DFT results

Task: estimate the r2SCAN meta-GGA result for a sheet of WMoO6 (-1% biaxial strain in its plane).
Answer: average nearest-neighbor distance ⟨d$_{NN}$⟩ 1.774 Å, thickness excluding van der Waals radii 6.416 Å, shortest Mo–X distance (X in the first shell) 1.669 Å and longest Mo–X distance (X = first-shell neighbor) 2.056 Å

Q: What does PBE+D3(BJ) give for beta-gallium(II) sulfide (-0.75% uniaxial strain along [1-100])?
A: The average transverse strain is 0.162 %.

Q: What does DFT (PBE) give for MgZnO2 (space group P4/mmm) (remark: without LO-TO splitting)?
A: The highest optical phonon frequency at Γ is 482 cm-1.

Task: estimate the DFT (PBE) result for WO$_3$ (tungsten trioxide) (space group P1, triclinic) (remark: doubtful).
Answer: direction-averaged hole mass m$_h$ (harmonic mean) 2.623 m_e

Q: What does vdW-DF-C09 give for Al4SiO8 (space group C2/m) (at 1.5 GPa)?
A: The mean atomic volume is 9.6 Å³/atom.

Task: estimate the DFT (PBEsol) result for MnCoPt$_2$ (space group Pmmm, orthorhombic).
Answer: formation energy -0.22 eV atom⁻¹

Task: estimate the r2SCAN meta-GGA result for NbAg (space group R-3m, rhombohedral).
Answer: theoretical density 9.477 g cm⁻³, average nearest-neighbor distance ⟨d$_{NN}$⟩ 2.832 Å, lattice parameter along the a axis 2.832 Å, unit-cell edge length c 15.20 Å and smallest separation between any silver atom and another atom 2.832 Å

As measured, BaTiO3 (P4mm) at ambient pressure has a highest zone-centre phonon of 519 cm⁻¹ (polycrystal, Raman).
Q: What does DFT (PBEsol) give for tetragonal perovskite barium titanate (at 8 GPa) (remark: without LO-TO splitting)?
A: The highest optical phonon frequency at Γ is 506 cm-1.